Simulation summary

Q: What does hybrid DFT (HSE06) give for AgCsCuTaTe4 [No. 40]?
A: The calculated least direct gap is 1.97 eV and the calculated band gap with spin-orbit coupling is 1.88 eV.

Q: What does hybrid DFT (HSE06) give for Gd2Y2HO4TeF [I-4m2]?
A: The calculated least direct gap is 2.42 eV, the density is 6.56 g/cm³ and the energy above competing phases is 30 meV/atom.

Task: estimate the hybrid DFT (HSE06) result for CdMgP4Sn2 [No. 82].
Answer: calculated least direct gap 1.67 eV

Task: estimate the hybrid DFT (HSE06) result for Mg3O11Ta6 [No. 164].
Answer: calculated least direct gap 1.72 eV

Task: estimate the hybrid DFT (HSE06) result for Ag3AsO4 [No. 31].
Answer: calculated least direct gap 1.57 eV, density 6.14 g/cm³ and energy above competing phases 8 meV/atom
When Ag3AsO4 (P-43n) is measured, the optical gap is 1.55 eV (from a Tauc plot for direct transitions, at an unstated temperature, by diffuse reflectance, on a powder) and the density is 6.66 g/cm³ (298 K).

Task: estimate the hybrid DFT (HSE06) result for As2S3 [No. 166].
Answer: calculated least direct gap 1.28 eV
In the lab, As2S3 (phase not stated) shows a smallest direct gap of 2.9 eV (single crystal, 10 K, strong direct-transition edge, optical absorption).

Task: estimate the hybrid DFT (HSE06) result for Mg2Sc3SbS8 [R-3m].
Answer: calculated least direct gap 2.15 eV, density 2.99 g/cm³ and energy above competing phases 31 meV/atom

Q: What does hybrid DFT (HSE06) give for MgMnO6Te [No. 163]?
A: The calculated least direct gap is 4.28 eV, the calculated band gap with spin-orbit coupling is 4.25 eV, the density is 5.21 g/cm³ and the energy above competing phases is -23 meV/atom.

Q: What does hybrid DFT (HSE06) give for Sr3LaBi3 [Cc]?
A: The calculated least direct gap is 1.09 eV.

Task: estimate the DFT (r2SCAN) result for BeB2C2 [Pmmn].
Answer: calculated least direct gap 0.98 eV

Task: estimate the hybrid DFT (HSE06) result for GeO6Si2 [No. 19].
Answer: calculated least direct gap 6.38 eV

Task: estimate the hybrid DFT (HSE06) result for GaO4Sb [No. 65].
Answer: calculated least direct gap 3.05 eV and calculated band gap with spin-orbit coupling 3.06 eV